Computed values

| formula | symmetry | theory | remark | highest-frequency Γ mode without LO–TO splitting [cm-1] | experiment |
|---|---|---|---|---|---|
| Tl2CdSe2 | Ibam, No. 72 | r2SCAN+rVV10 | without LO-TO splitting | 189 | - |
| GaPO4 | Cc, No. 9 | DFT (r2SCAN) | without LO-TO splitting | 1181 | - |
| Ca2MgWO6 | R3, No. 146 | DFT-PBEsol | without LO-TO splitting | 828 | Ca2MgWO6 (P21/c): highest zone-centre phonon 836 cm⁻¹ (powder, Raman) |
| NaAlI4 | Pmn21, No. 31 | r2SCAN+rVV10 | without LO-TO splitting | 357 | - |
| Ra2MgF6 | P-3m1, No. 164 | DFT (r2SCAN) | without LO-TO splitting | 437 | - |
| Au2GeS3 | Cmc21, No. 36 | DFT (r2SCAN) | without LO-TO splitting | 410 | - |
| KPd2S3 | R-3m, No. 166 | DFT (r2SCAN) | without LO-TO splitting | 326 | - |
| Pb2SnI2Cl4 | R-3m, No. 166 | r2SCAN+rVV10 | without LO-TO splitting | 178 | - |
| ordered Hg0.25Cd0.75Se | C2/m, No. 12 | r2SCAN+rVV10 | without LO-TO splitting | 255 | - |
| AgMgCl3 | Cmcm, No. 63 | DFT (r2SCAN) | without LO-TO splitting | 314 | - |
| TlAuHfTe3 | P21/m, No. 11 | DFT (r2SCAN) | without LO-TO splitting | 172 | - |
| monoclinic As2Se3 | - | r2SCAN+rVV10 | without LO-TO splitting | 282 | - |
| NaZnP | P63/mmc, No. 194 | r2SCAN+rVV10 | without LO-TO splitting | 349 | - |
| LiCdInS2 | P3m1, No. 156 | DFT-PBEsol | without LO-TO splitting | 377 | - |
| CuPSe | Cmc21, No. 36 | DFT (r2SCAN) | without LO-TO splitting | 453 | - |
| Na2ZrF6 | P-31m, No. 162 | DFT (r2SCAN) | without LO-TO splitting | 577 | - |
| BiCuO2 | P21/m, No. 11 | DFT (r2SCAN) | without LO-TO splitting | 640 | - |
| α-NaNH2 | - | DFT (r2SCAN) | without LO-TO splitting | 3457 | highest zone-centre phonon 3261 cm⁻¹ (powder, 295 K, Raman spectroscopy) |
| SrRhIO6 | P312, No. 149 | r2SCAN+rVV10 | without LO-TO splitting | 677 | - |
| rhombohedral CuScO2 | - | r2SCAN+rVV10 | without LO-TO splitting | 707 | - |
| ThNI | P4/nmm, No. 129 | r2SCAN+D4 | without LO-TO splitting | 573 | - |
| NaGeP | P63mc, No. 186 | r2SCAN+rVV10 | without LO-TO splitting | 378 | - |
| delafossite AgTaN2 | - | r2SCAN+rVV10 | without LO-TO splitting | 756 | - |
| NaBF4 | Pmn21, No. 31 | DFT (r2SCAN) | without LO-TO splitting | 1091 | - |